Calculated properties

With DFT-r2SCAN, we obtain for hexagonal OsB (P6_3/mmc) a bulk modulus of 356 GPa. Experiment gives OsB (P-6m2) a bulk modulus of 431 GPa (powder).
Calculations on Rb2CuPdCl6 (P21) with r2SCAN+rVV10 yield a magnetic moment of 0.10 μB per atom.
With DFT-r2SCAN, we obtain for BaAg2Se2 (P-3m1) a volume of 26.7 Å³ per atom.
Calculations on rhombohedral Sn4P3 (R-3m) with DFT-PBE yield a density of 5.63 g/cm³, an energy above competing phases of -25 meV/atom, a cohesive energy of 3.35 eV/atom and a states at Fermi level of 0.27 per eV per atom. When Sn4P3 (R-3m) is measured, the density is 5.87 g/cm³ (As3Sn4 type, X-ray diffraction).
With DFT-r2SCAN, we obtain for ThGeS (I4/mmm) a density of 8.28 g/cm³, an energy above competing phases of -99 meV/atom, a cohesive energy of 5.84 eV/atom and a states at Fermi level of 0.21 per eV per atom. In experiments on ThGeS (tetragonal, P4/nmm), the density is 8.32 g/cm³ (powder, directly measured density).
With DFT-PBE, we obtain for cubic LaUPt4 (F-43m) a density of 16.30 g/cm³, an energy above competing phases of 108 meV/atom, a cohesive energy of 6.24 eV/atom and a states at Fermi level of 1.24 per eV per atom.
With r2SCAN+rVV10, we obtain for cubic LiEuAlF6 (F-43m) a largest atomic moment of 6.86 μB, a magnetisation of 0.76 T and a lead of parallel spins over the best other order of 1 meV per magnetic atom.
Calculations on monoclinic ordered GeSe0.5S1.5 (Pc) with DFT-r2SCAN yield a formation energy of -0.35 eV per atom.